Task: estimate the DFT (PBE) result for CoCu (C2/m, #12).
Answer: volume per atom 11 Å3/atom

Task: estimate the rSCAN result for Al2CoNi (P4/mmm, #123).
Answer: volume per atom 12 Å3/atom

Task: estimate the rigid-ion Morse (force field) result for cubic SrZrO3 (Pm-3m, #221) ((111) biaxial strain, ε = +3%).
Answer: volume per atom 15 Å3/atom
When unstrained SrZrO3 (Pnma) is measured, the volume is 13.79 Å³/atom (diffraction).

Task: estimate the SevenNet-l3i5+D3(BJ) (machine-learned potential) result for SnSiO4 (P21, #4) ((010) biaxial strain, ε = -0.5%).
Answer: volume per atom 14 Å3/atom

Task: estimate the DFT (PBEsol) result for GeHfO3 (Pm-3m).
Answer: volume per atom 13 Å3/atom

Task: estimate the SevenNet-l3i5 (machine-learned potential) result for NbMoN2 (P-6, #174).
Answer: volume per atom 11 Å3/atom

Q: What does PET-OMat-S (machine-learned potential) give for Rb2S3 (Cmc21, #36) ((100) biaxial strain, ε = -1%)?
A: The volume per atom is 32 Å3/atom.
In experiments on unstrained Rb2S3 (Cmc21), the volume is 30.28 Å³/atom (diffraction).

Task: estimate the DFT (PBE) result for Ag2PdSn (Pm).
Answer: volume per atom 18 Å3/atom

Task: estimate the DFT (PBEsol) result for CsCl-type RuSi (Pm-3m).
Answer: volume per atom 12 Å3/atom

Q: What does PET-OMat-S (machine-learned potential) give for Al3BN4 (P3m1) (at 2 GPa)?
A: The volume per atom is 9 Å3/atom.

Task: estimate the DFT (PBEsol) result for epsilon-FeSi-type NiSi (+1.2% uniaxial strain parallel to [111]).
Answer: volume per atom 11 Å3/atom
In experiments on unstrained NiSi (Pnma), the volume is 12.09 Å³/atom (diffraction).

Q: What does PET-OMat-S (machine-learned potential) give for Hf2CN (C2/m, #12)?
A: The volume per atom is 12 Å3/atom.